Simulation summary

compound; space group; method; remark; result; experimental value
Al₂SnO₅; No. 63; the RPA on formation and cohesion (on r²SCAN's orbitals); from white Sn; RPA energy of formation ΔEf -2.77 eV/atom; -
elpasolite Rb₂NaCrF₆; -; r²SCAN+U; -; formation energy -3.15 eV/atom; -
manganese tetrafluoroborate (Mn(BF₄)₂); No. 62; r²SCAN+U; -; theoretical Eg (direct) 6.59 eV; -
farringtonite Mg3(PO4)2; P21/c; r2SCAN meta-GGA; -; volume 12.2 A^3/atom; volume = 12.18 Å³/atom (diffraction)